Simulation summary

| Formula | Space group | System | Theory | Remark | Result | experiment |
|---|---|---|---|---|---|---|
| Ag2TeI6 | P-31m | - | HSE06+D3 | - | calculated band gap 2.1 eV | - |
| TiHfAu | P-3m1 | - | DFT-r2SCAN | doubtful | ab-plane electron-phonon resistivity at 300 K 111.8 μΩ cm; phonon-limited resistivity along the c axis at 300 K 119.5 μΩ cm; total EPC strength λ 1.188; electron mean free path (EMFP) at 300 K 1.336 nm | - |
| W<sub>2</sub>ZrTa<sub>3</sub> | P4/mmm, No. 123 | - | DFT-r2SCAN | without LO-TO splitting | top zone-centre optical mode 185 cm⁻¹ | - |
| Ba3Fe2PbS9 | P-3m1 | - | DFT-HSE06 | - | net magnetization 0.4 μB per atom | - |
| 2H-tin disulfide | - | - | HSE06+D3 | - | calculated band gap 2.5 eV | band gap = 2.21 eV (CdI2 type, indirect, optical absorption) |
| HfZr2Ni | P4/mmm | - | DFT-r2SCAN | - | calculated band gap 0.0 eV | - |
| Cu<sub>2</sub>PtMg | P4/mmm, No. 123 | - | DFT-r2SCAN | - | density of states N(E) averaged over approximately E<sub>F</sub> ± 0.2 eV 0.208 states/eV per atom; mean Fermi velocity ⟨v<sub>F</sub>⟩ 8.753 10⁵ m/s; free-carrier plasma energy averaged over all directions 6.048 eV; unscreened plasma energy in the basal plane 6.456 eV; Drude plasma frequency for light polarized along c 5.136 eV; (ρλ)_avg over directions 13.70 10⁻¹⁶ Ω m² | - |
| Sn2GaSbS5 | R3m | - | rVV10 | without LO-TO splitting | top zone-centre optical mode 287 cm⁻¹ | - |
| AlGaHgTe<sub>4</sub> | I-4, No. 82 | - | r2SCAN+D3(BJ) | - | calculated band gap 1.6 eV | - |
| WNbTaC<sub>2</sub> | P2/m, No. 10 | - | HSE12s | - | calculated band gap 0.0 eV | - |
| Na<sub>2</sub>CsP | Pmmn, No. 59 | - | DFT-PBEsol | without LO-TO splitting | top zone-centre optical mode 225 cm⁻¹ | - |
| Pt<sub>2</sub>ZrHfS<sub>6</sub>Se<sub>2</sub> | Cm, No. 8 | - | HSE06+D3(BJ) | - | K<sub>0</sub> 53 GPa | - |
| BaNi2Si2N | I4/mmm | - | DFT-r2SCAN | - | density of states N(E) averaged over approximately E<sub>F</sub> ± 0.2 eV 0.424 states/eV per atom | - |
| Ga<sub>2</sub>TeSe | P-6m2, No. 187 | +1.2% uniaxial strain along [11-20] | DD-r2SCANH+SOC | - | calculated band gap 1.0 eV | GaTe0.5Se0.5 (alloy, monoclinic, C2/m): band gap = 1.8 eV (nanostructure, photoluminescence) |
| Al<sub>2</sub>ScCNO | R-3m, No. 166 | +3% uniaxial strain along [11-20] | DFT (LDA) | doubtful: the gap is so narrow that the bands may be crossed or inverted | calculated band gap 0.1 eV | - |
| Ga<sub>2</sub>CoNb | P4/mmm, No. 123 | - | DFT-PBEsol | - | longitudinal wave velocity of the polycrystalline aggregate 5.625 km/s; transverse acoustic velocity v<sub>T</sub> in polycrystalline form 2.944 km/s; Debye temperature from elastic constants 409.9 K | - |